First-principles data

Q: What does HSE06 give for a two-dimensional (2D) nanosheet of Cl2NbSe2 (uniaxial strain of +1% in the sheet plane, transverse to the shortest primitive vector)?
A: The conduction-band effective mass is 1.38 m_0.

Q: What does PBEsol give for Fe2IrRh6Ti3 [C2/m]?
A: The mean distance between the iridium site and the 12 closest atoms is 2.677 Å.

Q: What does TM give for BaLa2Ir [R-3m] (+0.5% biaxial strain in the (0001) plane) (remark: doubtful)?
A: The avg. Fermi velocity vF is 2.870 10⁵ m/s.

Task: estimate the LDA result for Cu2O4Zn [Fd-3m] (remark: doubtful).
Answer: total-energy difference E − E_I41/a 50.71 meV/atom

Q: What does HSE06 give for Cu3Ni2 [Immm] ((100) in-plane biaxial strain of +2%, no out-of-plane cell relaxation)?
A: The density of states N(E) averaged over approximately EF ± 0.2 eV is 0.317 states/eV per atom and the highest spin moment of any atom is 0.928 μ_B.

Q: What does HSE06 give for HfMoSe3Te [P3m1]?
A: The calculated VBM–CBM gap is 0.0 eV.

Q: What does PET-OMAD-S (machine-learned potential) give for AsGaIn5P5 [P3m1] (remark: without LO-TO splitting)?
A: The ω_max(Γ) is 349 cm-1.

Task: estimate the HSE06 result for CCuS2Sb2 [P3m1].
Answer: calculated VBM–CBM gap 0.0 eV

Task: estimate the SCAN+rVV10 result for As4GeSTe6 [P-3m1] (biaxially strained by +0.5% in the (0001) plane).
Answer: V/N 27 A^3/atom

Task: estimate the HSEsol result for CoCu4Nb [F-43m] (biaxially strained by -1.5% in the (001) plane) (remark: doubtful: the average over energy may be far from the value at the Fermi level itself, and can even change the other way).
Answer: density of states N(E) averaged over approximately EF ± 0.2 eV 0.170 states/eV per atom

Task: estimate the r2SCAN result for Mo5W4 [P-3m1].
Answer: V/N 16 A^3/atom

Q: What does GAM give for NiP2Si [P-4m2] (biaxially strained by -0.5% in the (001) plane)?
A: The V/N is 17 A^3/atom.

Q: What does r²SCAN+D3(BJ) give for Pt3ZrTeSe7 [P3m1] (at 0.5 GPa)?
A: The ΔV/V is -1.760 %.

Q: What does SevenNet-0 (machine-learned potential) give for Hf5VC6 [C2/m]?
A: The V/N is 12 A^3/atom.

Task: estimate the GAM result for Zn3STe2 [P3m1] (remark: without LO-TO splitting).
Answer: ω_max(Γ) 296 cm-1

Task: estimate the r²SCAN+D3(BJ) result for ordered Al0.5Ga0.5Te [Cm] (biaxially strained by +3% in the (001) plane) (remark: doubtful).
Answer: conduction-band effective mass 0.29 m_0

Task: estimate the PET-OMat-S+D3(BJ) (machine-learned potential) result for C3H3BrN2S3 [P21/m] (biaxially strained by -1.5% in the (001) plane).
Answer: elastic strain energy 0.490 meV/atom and average in-plane stress (tensile positive) -0.320 GPa

Task: estimate the PBEsol result for CsLi2O4RbSi [P-1].
Answer: V/N 15 A^3/atom

Task: estimate the HSE06 result for Ni3Se4Tl2 [Fmmm].
Answer: ΔEf -0.5 eV/atom

Task: estimate the r2SCAN result for CoS4Ti2 [C2/m] (under an applied pressure of 2 GPa).
Answer: lattice parameter a 12.40 Å, b-axis length 3.347 Å, c lattice constant 5.794 Å, crystallographic density Dx 4.396 g cm⁻³, mean nearest-neighbour (NN) spacing 2.325 Å and min. Ti–1NN distance 2.392 Å
In experiments on CoS4Ti2 (C2/m), b = 3.404 Å (neutron powder diffraction, on the paper's own axes).

Task: estimate the r2SCAN result for Mg3Pt12W [P4/mmm].
Answer: lattice parameter a 3.932 Å, c lattice constant 15.74 Å, crystallographic density Dx 17.73 g cm⁻³ and mean nearest-neighbour (NN) spacing 2.752 Å

Task: estimate the HSE06 result for AlGa3N3P [R3m] (biaxially strained by -0.5% in the (0001) plane).
Answer: V/N 13 A^3/atom

Task: estimate the PBEsol result for Ag5Cu4 [I4/mmm].
Answer: density of states N(E) averaged over approximately EF ± 0.2 eV 0.299 states/eV per atom

Task: estimate the r2SCAN result for GePt3Y [P4mm].
Answer: lattice parameter a 4.036 Å, c lattice constant 5.718 Å, crystallographic density Dx 13.31 g cm⁻³ and mean nearest-neighbour (NN) spacing 2.508 Å